Simulation summary

formula, space group, case, functional, atomic volume [Å^3/atom], measured
rock-salt TiN, Fm-3m, -, WC, 9.4, volume = 9.51 Å³/atom (diffraction)
OsTcO₆, "P4/mmm, tetragonal", at 16 GPa, PET-MAD-S 1.6 (machine-learned potential), 12.2, -